Calculated properties

[PBEsol] KNbO3 [Amm2], started as Pm: formation energy = -2.61 eV/atom [experimental value: formation enthalpy -1336 kJ/mol, or -2.769 eV/atom (orthorhombic perovskite, powder, 298 K, oxide melt solution calorimetry with thermochemical cycle)]
[r2SCAN] GeSb2SeTe3 [R3m] (remark: doubtful: it includes the strain energy of another functional's geometry): formation energy = 0.04 eV/atom
[PBE] HfCrW [Imma]: formation energy = -0.12 eV/atom
[PET-MAD-S 1.6 (machine-learned potential)] CsBiSeTe [Pmm2]: formation energy = -0.60 eV/atom